Calculations on Sc₅U₃S₈ (space group #166) with r²SCAN+rVV10 yield a total magnetic moment per atom of 0.52 Bohr magnetons per atom.
With r²SCAN, we obtain for Li₁₃Ni₂N₅ (space group #164) a total magnetic moment per atom of 0.00 Bohr magnetons per atom.
With r²SCAN, we obtain for Hf₂Os₃P (space group #194) a total magnetic moment per atom of 0.00 Bohr magnetons per atom.
With r²SCAN+rVV10, we obtain for NbO₂Cl (space group #62) a total magnetic moment per atom of 0.00 Bohr magnetons per atom.
Calculations on Cs₂MgSiO₄ (space group #216) with PBE yield a total magnetic moment per atom of 0.00 Bohr magnetons per atom.
Calculations on Ti5Se3S3Cl8 (space group P3) with r²SCAN+rVV10 yield a total magnetic moment per atom of 0.00 Bohr magnetons per atom.
Calculations on La₃In (space group #194) with r²SCAN (remark: the magnetic order is undecided) yield a total magnetic moment per atom of 0.17 Bohr magnetons per atom.
Calculations on BeAl₂O₄ (space group #227) with PBE yield a total magnetic moment per atom of 0.00 Bohr magnetons per atom.
Calculations on Tm₂Mn₂O₇ (space group #227) with r²SCAN+U (remark: 4f moments left out) yield a total magnetic moment per atom of 0.55 Bohr magnetons per atom. Experimentally, it has a saturation moment per atom of 0.8636 μB (powder, 5 K, magnetization versus field).
With r²SCANh, we obtain for LiMg2AlSe4 (space group Pmn21) a total magnetic moment per atom of 0.00 Bohr magnetons per atom.
With PBE, we obtain for CsSr₂TaNb₂O₈S₂ (space group #123) a total magnetic moment per atom of 0.00 Bohr magnetons per atom.
With r²SCAN+U, we obtain for VO (space group #156) a total magnetic moment per atom of 0.00 Bohr magnetons per atom.